Calculated properties

crystal, symmetry, system, theory, remark, result, experiment
CaLa2InS, P4/mmm, -, WC, -, lowest optical phonon at the zone centre (negative if imaginary) 55.24 cm⁻¹, -
CsRbS (cesium rubidium sulfide), #131, -, r²SCAN, -, calculated smallest direct gap 2.261 eV, -
Mo2Si (molybdenum silicide), #139, -, r²SCAN, -, density 8.447 g/cm³; mean distance to the nearest neighbour 2.658 Å; lattice constant a 3.158 Å; lattice constant c 8.671 Å; mean distance from the Si site to its 14 nearest neighbours 2.836 Å, -
BeO, P42/mnm, -0.5% uniaxial strain along [001], PET-MAD-S 1.6 (machine-learned potential), -, volume 7.1 Å³ per atom, unstrained BeO (P42/mnm): volume = 6.97 Å³/atom (diffraction)
TiSiO4, Cmmm, -, LDA, -, electron effective mass 0.83 electron masses, -
intermetallic TiNb6Ga, #38, -, r²SCAN, -, formation energy -0.11 eV per atom, -
Hf8Ga2SiGe, P422, -, GGA-PBEsol, -, longitudinal speed of sound in a polycrystal 4.458 km/s; transverse speed of sound in a polycrystal 2.579 km/s; elastic Debye temperature 320.5 K, -
Lu3S2, R-3m, -, GGA-PBEsol, -, elastic constant C33 142.6 GPa; elastic constant C44 62.90 GPa; Poisson's ratio (Hill average) 0.252; longitudinal speed of sound in a polycrystal 4.077 km/s; transverse speed of sound in a polycrystal 2.348 km/s; elastic Debye temperature 280.5 K, -
Mg4PtCu, I422, -, HSE, -, formation energy -0.46 eV per atom, -
In4Au4Sc2YLa, #12, -, PET-OMAD-S (machine-learned potential), -, bulk modulus 81 GPa, -
LaPt4Zn, F-43m, -, PET-OMAD-S (machine-learned potential), without LO-TO splitting, highest zone-center phonon 232 cm⁻¹, -
Ag2Au2SnSb (silver gold tin antimonide), #99, -, r²SCAN+rVV10, -, formation energy -0.03 eV per atom, -